Simulation summary

trigonal Cs₂TiSb₂S₆ in P-3 by r²SCAN+rVV10 -> volume 28.7 Å³ per atom
TlTaB2O6 in Pmn21 by DFT (PBE) -> volume 14.6 Å³ per atom
epsilon-FeO(OH) in Pmn2₁ by r²SCAN+U -> volume 8.3 Å³ per atom; vs experiment: volume = 8.19 Å³/atom (diffraction)
K2Cu3SiF12 in Pn-3m by r²SCAN+rVV10 -> volume 13.0 Å³ per atom
orthorhombic CaBe₂N₂ in Pnma by DFT (PBE) -> volume 9.3 Å³ per atom; vs experiment: CaBe2N2 (I4/mcm): volume = 10.64 Å³/atom (diffraction)
rhombohedral Tl₂C₆S in R-3m by r²SCAN+rVV10 -> volume 17.7 Å³ per atom
monoclinic Li₃SbO₄ in C2/m by r2SCAN meta-GGA -> volume 9.3 Å³ per atom; vs experiment: Li3SbO4 (P2/c): volume = 9.49 Å³/atom (293 K, diffraction)
orthorhombic SnWO₄ in Cmc2₁ by r2SCAN meta-GGA -> volume 13.8 Å³ per atom; vs experiment: SnWO4 (Pnna): volume = 13.65 Å³/atom (diffraction)